First-principles data

| compound | symmetry | system | method | computed band-gap energy [eV] | experiment |
|---|---|---|---|---|---|
| trigonal BaCa₂F₆ (barium calcium fluoride) | P3̄m1 | - | AM05 | 6.84 | - |
| rock salt ZrN | - | - | RPBE+SOC | 0.00 | band gap = 0 eV (a metal, no gap) |
| hexagonal InBNP | P6̄m2 | at p = 1 GPa | HSE06@PBE | 1.31 | - |
| orthorhombic Co₃NiSi₈ (cobalt nickel silicide) | Cmmm | - | PW91 | 0.00 | - |
| monoclinic Sr₂ZrNbO₆ (strontium zirconium niobium oxide) | C2/m | - | PBE | 0.00 | - |
| tetragonal CsBrF | I4/mmm | - | r2SCAN | 2.96 | - |
| cubic GaAs | - | - | HSE06@PBE | 0.87 | band gap = 1.42 eV (cubic, direct) |
| tetragonal CrN (chromium nitride) | I4/mmm | [110] axis strained uniaxially by -0.8% | revPBE | 0.00 | - |
| defect chalcopyrite CdGa₂S₄ | I4̄ | [100] axis strained uniaxially by -1.5% | HSE06@PBE | 3.14 | unstrained CdGa2S4 (defect chalcopyrite, I-4): band gap = 3.44 eV (298 K) |
| sinoite (Si₂N₂O) | - | (010)-plane biaxial strain: -3%, cell clamped out of plane | HSE06 | 7.18 | - |
| zinc blende GaP | F4̄3m | - | PBEsol0 | 2.86 | band gap = 2.25 eV (p-type) |
| rhombohedral TaCoAl₄ intermetallic | R3̄m | - | PBE | 0.00 | - |
| tetragonal FeNiB₂ (iron nickel boride) | I4̄m2 | biaxially strained by +2.4% in the (100) plane | PBE | 0.00 | - |
| rhombohedral Zr₂TaNb₂N₅ (zirconium tantalum niobium nitride) | R3m | biaxially strained by -2.25% in the (0001) plane | PBE | 0.00 | - |
| rhombohedral Sc₂InGaO₆ (scandium indium gallium oxide) | R3 | - | r2SCAN | 3.96 | - |
| hexagonal WMoS₂Se₂ | P6̄m2 | [11̄00] axis strained uniaxially by +1% | HSE06@PBE | 0.92 | WMoS2Se2 (alloy, P63/mmc): optical gap = 1.74 eV (nanostructure, UV-Vis absorbance) |